| compound | symmetry | case | method | remark | result | expt. |
|---|---|---|---|---|---|---|
| Li7Mg5Ni4Ag2 | Cm | ε_biax = +0.5% in the (001) plane | DFT-HSE06 | - | average DOS within approximately ±0.4 eV of the Fermi level 0.317 states/eV per atom | - |
| Ni2Mo3O8 | P6_3mc | uniaxial [0001] strain of +2% | SOGGA | doubtful: a label or description may not fit the structure that was computed | average DOS within approximately ±0.4 eV of the Fermi level 0.405 states/eV per atom; spin polarization near EF -47.64 %; largest atomic spin magnetic moment 1.483 μB | unstrained Ni2Mo3O8 (hexagonal, polar honeycomb M2Mo3O8 type, P63mc): ordered moment 1.47 μB (single crystal, for Ni, 2 K, single-crystal neutron diffraction) |
| CaCoNiSi2 | I-4m2 | - | DFT-HSE06 | - | average DOS within approximately ±0.4 eV of the Fermi level 0.445 states/eV per atom | - |
| Pd2AuSn | Pmmm | fixed Pd2CuSn cell | r²SCAN-L | - | average DOS within approximately ±0.4 eV of the Fermi level 0.457 states/eV per atom | - |